| formula | space group | system | theory | cell volume per atom [Å³/atom] | experiment |
|---|---|---|---|---|---|
| SiGe | P63mc | -3% biaxial strain in the (11-20) plane | DFT-PBEsol | 20.5 | - |
| orthorhombic Co₂NiRuSi₈ | Pmmm, #47 | +0.75% biaxial strain in the (001) plane | DFT (r2SCAN) | 13.3 | - |
| trigonal NSbTiZn | P3m1, #156 | - | DFT-PBE | 17.8 | - |
| monoclinic CHfNZr | P2/m, #10 | -0.5% uniaxial strain along [001] | DFT-PBEsol | 12.0 | - |
| hexagonal NbS₄W | P-6m2, #187 | +2% biaxial strain in the (0001) plane | PBE+D3(BJ) | 18.6 | - |
| TiZr2O6 | C222 | - | DFT (r2SCAN) | 23.3 | - |
| monoclinic CrMnO₄ | P2₁/m, #11 | +1.6% uniaxial strain along [001] | DFT-PBEsol | 10.1 | unstrained CrMnO4 (Cmcm): volume = 12.84 Å³/atom (298 K, diffraction) |
| tetragonal AlGaP₂ | P-4m2, #115 | +1.5% uniaxial strain along [001] | DFT (LDA) | 20.2 | - |
| monoclinic Pb₅Se₃Te₂ | C2/m, #12 | -0.8% biaxial strain in the (0001) plane | DFT-PBEsol | 30.1 | - |
| hexagonal NZr | P-6m2, #187 | - | DFT-PBEsol | 12.1 | NZr (Fm-3m): volume = 11.99 Å³/atom (diffraction) |
| tetragonal BaO₂ | - | -0.8% biaxial strain in the (100) plane | DFT-PBEsol | 15.9 | unstrained BaO2 (I4/mmm): volume = 16.33 Å³/atom (diffraction) |
| rhombohedral HfMgO₆SnZn | R3, #146 | -1.2% uniaxial strain along [0001] | DFT (r2SCAN) | 11.2 | - |
| trigonal CoFePd | P3m1, #156 | - | EAM (force field) | 12.7 | - |
| tetragonal GaInN₂ | P-4m2, #115 | +0.5% biaxial strain in the (001) plane | r²SCAN+D4 | 13.3 | - |
| Ga4SbN3 | P-43m | - | GFN1-xTB (tight binding) | 16.3 | - |
| cubic MoTi | Pm-3m, #221 | - | optB88-vdW | 15.7 | - |